Simulation summary

LaCuIn3 in I4mm; MS-PBEl (remark: doubtful: it includes the strain energy of another functional's geometry); energy of formation: -0.45 eV/atom
In3Al3As4Sb2 in Cm; PET-OMat-S (machine-learned potential); volume: 28.6 Å³/atom
CdBi2HfO6 in R3; SevenNet-0 (machine-learned potential); shear modulus (Hill average): 24.20 GPa; Young's modulus (Hill average): 66.22 GPa; elastic constant C11: 149.8 GPa; elastic constant C12: 100.8 GPa; elastic constant C13: 48.91 GPa; elastic constant C33: 97.82 GPa
Sr2SiF8 in C2/m; GGA-PBEsol; volume: 14.1 Å³/atom
Sc2InGaN4 in Amm2; PBE0; computed band gap: 3.29 eV
Ta3WCN3 in Pm; LDA; volume: 10.5 Å³/atom
scheelite-type LuVO4 in I41/a, at 20 GPa; LDA; computed smallest direct gap: 2.502 eV; vs experiment: LuVO4 (I41/amd) at ambient pressure: band gap 3.8 eV (single crystal)
Sr2MgSb2 in Cmc21; GGA-PBEsol (remark: doubtful); static permittivity: 16.3
K2PtS2 in Cmc21, at 3 GPa; r²SCAN; volume: 23.2 Å³/atom; vs experiment: K2PtS2 (Immm) at ambient pressure: volume 23.82 Å³/atom (diffraction)
K2NaLiZn2S4 in C222; GGA-PBEsol; shear modulus (Hill average): 12.83 GPa; Young's modulus (Hill average): 33.65 GPa; Poisson's ratio (Hill average): 0.311; longitudinal speed of sound in a polycrystal: 4.040 km/s; transverse speed of sound in a polycrystal: 2.116 km/s
Sn7Ge3PbSi in P3m1; HSE12; density of states within about 0.4 eV of the Fermi level: 0.035 states/eV per atom
SnSiS4 in I-4; DSH; computed band gap: 4.09 eV
YCu2Al in R-3m; r²SCAN; density: 5.777 g/cm³; mean distance to the nearest neighbour: 2.584 Å; lattice constant a: 4.261 Å; mean distance from the Cu site to its 10 nearest neighbours: 2.735 Å
NaBaOH in P4/nmm; SevenNet-l3i5 (machine-learned potential); volume: 18.2 Å³/atom
chalcopyrite ZnGeSb2 in I-42d; PBE0; computed band gap: 1.10 eV
Cs2Bi2O5 in P1; r²SCAN; static permittivity: 10.5
MnFe2Si in Fm-3m; PET-OMat-S (machine-learned potential) (remark: without LO-TO splitting); top optical phonon: 339 cm-1
CdZn2Te3 in P31m; LDA (remark: doubtful: it includes the strain energy of another functional's geometry); energy of formation: -0.35 eV/atom
NiAs-type MgSe, +3% biaxial strain in the (0001) plane; vdW-DF-C09; energy relative to the unstrained cell: 15.89 meV/atom; mean in-plane stress, positive in tension: 3.939 GPa
V2Pd in C2/m; HSE; computed band gap: 0.00 eV
Pb2Cd2S3Te in Cm, +1.6% uniaxial strain along [010]; r²SCAN (remark: doubtful: this method may have relaxed the cell to another structure than the given one); computed band gap: 0.93 eV
wurtz-stannite Cu2ZnSiS4, +1.5% uniaxial strain along [001]; AM05; computed smallest direct gap: 1.615 eV; vs experiment: unstrained Cu2ZnSiS4 (wurtz-stannite, Pmn21): smallest direct gap 3.32 eV (300 K)
Zr5TiSn2 in I4/mmm; LDA; energy of formation: -0.40 eV/atom
K3NaN4F2 in Cm; PET-MAD-S 1.6 (machine-learned potential); shear modulus (Hill average): 14.94 GPa; Young's modulus (Hill average): 38.10 GPa; Poisson's ratio (Hill average): 0.275; longitudinal speed of sound in a polycrystal: 4.547 km/s; transverse speed of sound in a polycrystal: 2.534 km/s; elastic Debye temperature: 328.5 K